According to LDA, monoclinic Pb$_{2}$Sn$_{2}$S$_{2}$TeSe (Pm) has a calculated lowest direct bandgap of 0.715 eV.

At the vdW-DF-cx level, monoclinic Au$_{2}$LiNaF$_{8}$ (C2/m) shows a calculated lowest direct bandgap of 2.317 eV.

At the WC level, cubic antiperovskite Sr$_{3}$NSb (biaxially strained by -1% in the (001) plane) shows a calculated lowest direct bandgap of 0.184 eV. Experiment gives unstrained Sr3NSb (Pm-3m) a band gap of 1.15 eV (powder, diffuse reflectance).

According to HISS, monoclinic KRbS$_{5}$ (Cm) has a calculated lowest direct bandgap of 3.074 eV.

At the HSE06+D3(BJ) level, orthorhombic GaInTe$_{3}$ (Cmc2$_{1}$) (uniaxial strain ∥ [100]: +1.5%) shows a calculated lowest direct bandgap of 1.067 eV, an E$_{strain}$ of 1.304 meV per atom and a uniaxial stress (+ tensile, − compressive) of 0.896 GPa.

At the HSE06 level, InScAl3N5 (R3m) shows a calculated lowest direct bandgap of 2.743 eV.

At the DD-RSH-CAM level, 3R delafossite CuYO$_{2}$ shows a calculated lowest direct bandgap of 5.015 eV and a median optical transition energy of 9.777 eV.

At the TASK level, CsKS (R-3m) shows a calculated lowest direct bandgap of 4.954 eV.